Computed values

| compound | symmetry | theory | remark | theoretical band gap Eg [eV] | experiment |
|---|---|---|---|---|---|
| ordered Na1.5Li0.5CdGeSe4 | P-4 | HSE | - | 2.61 | - |
| BaTe2Tl2 | R-3m | rev-vdW-DF2 | - | 1.32 | - |
| Sr2AgSc2Ge2VO12 | I41/acd | TASK | - | 2.78 | - |
| O5Rb3Ta | P21/c | r2SCAN0 | - | 6.09 | - |
| TaTi2 | P6/mmm | r2SCAN+rVV10 | - | 0.00 | - |
| IrRh8Ru2V | Pmm2 | r²SCAN | - | 0.00 | - |
| Hf5Mo9N5 | P4/mmm | r²SCAN | - | 0.00 | - |
| Cl3Na4P2Sn2 | R-3m | r²SCAN | - | 0.00 | - |
| BeLi6O4 | P42/nmc | HSE | - | 7.15 | - |
| BrO4ThV | Cmcm | DD-r2SCANH with spin-orbit coupling | - | 3.65 | - |
| LaAs3O6 | P4332 | HSE | - | 4.61 | - |
| Sr2GeI2 | P21/m | HSE | - | 0.59 | - |
| chalcopyrite beryllium silicon nitride | - | r²SCAN | - | 4.20 | - |
| 9R-silicon | - | HSE | - | 1.05 | Si (phase not stated): band gap 1.12 eV (indirect, intrinsic) |
| As2MgO6 | P42/mnm | HSE | - | 2.86 | - |
| CuGe2O7Pt | C2/m | r2SCAN+U | - | 1.14 | - |
| AgAuNa2S2 | C2/m | r2SCANh | - | 2.82 | - |
| CdN4WZn2 | Pmn21 | HSE | - | 3.06 | - |
| GeKSb | Pnma | HSE | - | 1.64 | - |
| As2NaSn2 | R-3m | optB86b-vdW | - | 0.00 | band gap 0 eV (metallic, no gap) |
| germania | P-31m | r²SCAN | - | 1.98 | GeO2 (rutile, P42/mnm): band gap 4.68 eV (10 K, optical absorption) |
| K2PrS4Sb | C2 | r²SCAN | 4f levels left out | 2.19 | - |
| Mg3Hf2N4 | R-3m | r²SCAN | - | 0.00 | - |
| CdInPS | Pmn21 | HSE | - | 1.59 | - |